According to PET-OMat-S (machine-learned potential), vanadium nitride (VN) (P63/mmc) (initial structure: P63/mmc) has a volume of 9 Å³ per atom. In experiments on VN (Fm-3m), the volume is 8.82 Å³/atom (293 K, diffraction).